Calculated properties

Formula & Symmetry & System & expt. & Theory & Remark & Result \\
\hline
rock-salt HfN & Fm-3m & Sn substituting for Hf, 6.25% Sn & - & PBEsol & - & lattice parameter a 4.515 Å; ⟨d$_{NN}$⟩ (dopant site, 6-fold coordination) 2.296 Å; atomic volume change ΔΩ/Ω$_{0}$ 1.654 % \\
FeLa$_{2}$ScO$_{6}$ & R$\bar{3}$ & - & - & HSE06 & not the ground state & maximum local spin moment 2.822 μB \\
TiW2HfSi4 & Pmm2 & Ge substituting for Si (next to 2 Hf, 6 Si, 1 Ti and 3 W), 25% Ge & - & LAK & doubtful: the cells may differ in a second way, such as a distortion that only some of them made, so their differences needn't come from the stated change & density of states N(E) averaged over approximately E$_{F}$ ± 0.4 eV 0.459 states/eV per atom \\
CuZnPd$_{2}$Ir$_{4}$B$_{4}$ & P1 & - & - & PET-MAD-S 1.6 (machine-learned potential) & - & bulk elastic modulus 218 GPa \\
AlTi & P$\bar{6}$m2 & - & AlTi (P4/mmm): density = 3.9 g/cm³ & PBE & - & lattice parameter a 2.883 Å; c 4.645 Å; crystal density 3.719 g/cm3; mean nearest-neighbor separation 2.857 Å; shortest interatomic contact 2.857 Å \\
TiVCo2Si2 & Pmn21 & (100) surface, 7.2 Å film & - & r2SCAN & - & density of states N(E) averaged over approximately E$_{F}$ ± 0.2 eV 1.016 states/eV per atom \\
SnCs$_{2}$Cl$_{2}$I$_{4}$ & I4/mmm & - & - & PBE & - & electron effective mass 0.33 m_0 \\
Fe7Co & Im-3m & Pt substituting for Co, 1 in 4 & - & LDA & - & lattice parameter a 5.547 Å; ⟨d$_{NN}$⟩ (dopant site, 8-fold coordination) 2.480 Å; atomic volume change ΔΩ/Ω$_{0}$ 1.873 % \\
ordered Mg$_{0.5}$Zn$_{0.5}$S$_{0.5}$Se$_{0.5}$ (11$\bar{2}$0) & P3m1 & 6.0 Å thick film & - & r2SCAN & - & specific surface energy 0.52 J/m² \\
BiCo$_{2}$Zr$_{2}$Sb & P$\bar{4}$m2 & - & - & LDA & doubtful: it includes the strain energy of another functional's geometry & ZrCoBi–ZrCoSb mixing energy (F$\bar{4}$3m endmembers as reference) 2.951 meV per atom \\
CaF$_{2}$ & I4/mmm & neutral Cu$_{i}$, 24-atom simulation cell, +1% equibiaxial strain parallel to (001) & - & PBE & - & total magnetization of the cell 1 μB; maximum local spin moment 0.256 μB \\
2H-TaS2 & P63/mmc & - & - & PBE+D3(BJ) & - & density of states N(E) averaged over approximately E$_{F}$ ± 0.2 eV 0.750 states/eV per atom \\
CdAsP & I2$_{1}$2$_{1}$2$_{1}$ & - & - & LDA & - & formation energy from the elements -0.04 eV/atom \\
monoclinic CaC$_{2}$-II (0 1 0) & - & 4.1 Å thick film & - & PBEsol & - & specific surface energy 0.84 J/m² \\
CdI2-type HfSe$_{2}$ & - & 2D sheet, 2-layer-thick film & bulk HfSe2 (1T, P-3m1): smallest direct gap = 2.02 eV (reflectivity) & HSE06@PBE & - & theoretical minimum direct band gap 2.367 eV \\
HfSnS4 & Imma & - & - & PBEsol & - & atomic volume 22.8 Å3/atom \\
hexagonal graphite (C) & - & B$_{C}$ (site 1 of 2), 1 in every 36 substituted & - & rev-vdW-DF2 & - & lattice parameter a 2.477 Å; c 6.607 Å; ⟨d$_{NN}$⟩ (dopant site, 3-fold coordination) 1.484 Å; atomic volume change ΔΩ/Ω$_{0}$ 0.888 % \\
Sn4Ge3 & C2/m & (001) surface, 6.1 Å film & - & PBEsol & - & work function φ 4.07 eV \\
Pd$_{3}$Rh$_{2}$Fe$_{5}$ & P4/mmm & - & - & PBEsol & - & magnetization M 1.68 Bohr magnetons per atom \\
dhcp Co (0001) & - & 6.0 Å thick film & Co (phase not stated): mean surface energy = 1.95 J/m² (at melting point) & r2SCAN & doubtful: it includes the strain energy of another functional's geometry & specific surface energy 2.32 J/m² \\
Al$_{7}$Co (0 1 0) & C2/m & 4.3 Å thick film & - & EAM (force field) & - & specific surface energy 1.48 J/m² \\
monoclinic HfO$_{2}$ (0 0 1) & P2$_{1}$/c & 7.9 Å thick film & - & HSE06@PBE & - & ionization potential 8.43 eV \\
Rh$_{3}$Ru$_{7}$ & P3m1 & Fe$_{Rh}$ (site 2 of 3), Fe doping level: 16.7% & - & PBEsol & - & lattice parameter a 2.687 Å \\
1T-TiSe$_{2}$ & P$\bar{3}$m1 & - & - & LDA & - & density of states N(E) averaged over approximately E$_{F}$ ± 0.4 eV 0.335 states/eV per atom \\
ordered Sn$_{0.2}$Si$_{0.8}$C & R3m & N$_{C}$ (site 4 of 5), 1 in every 15 substituted & - & PBEsol & - & lattice parameter a 3.171 Å; c 39.02 Å; ⟨d$_{NN}$⟩ (dopant site, 4-fold coordination) 1.936 Å; atomic volume change ΔΩ/Ω$_{0}$ -0.630 % \\
WNbC$_{2}$ & P4/mmm & - & - & PET-MAD-S 1.6 (machine-learned potential) & - & atomic volume 10.8 Å3/atom \\
Li$_{2}$SbNbO$_{6}$ & R$\bar{3}$ & - & - & MACE-MPA-0 (machine-learned potential) & - & formation energy from the elements -2.22 eV/atom \\
GaV$_{3}$ (0 1 0) & Cmmm & 6.2 Å thick film & - & PBE & - & density of states N(E) averaged over approximately E$_{F}$ ± 0.2 eV 1.221 states/eV per atom \\
GaB$_{2}$P$_{3}$ & Cmc2$_{1}$ & Si$_{B}$ (site 2 of 2), Si doping level: 12.5% & - & PBE+D3 & - & theoretical largest E$_{g}$ near the Fermi energy 0.212 eV; theoretical electronic gap between occupied and empty levels 0.000 eV \\
alpha-Ta$_{2}$C (10$\bar{1}$0) & P$\bar{3}$m1 & 13.4 Å thick film & - & RPBE & - & work function φ 3.52 eV \\
Pd$_{2}$BaNSb & P4mm & - & - & PET-OMat-S (machine-learned potential) & - & atomic volume 21.6 Å3/atom \\
SnCuF$_{6}$ & P$\bar{1}$ & In$_{Sn}$, 1 in every 4 substituted & - & LDA+U & - & total magnetization of the cell 5 μB; maximum local spin moment 0.918 μB \\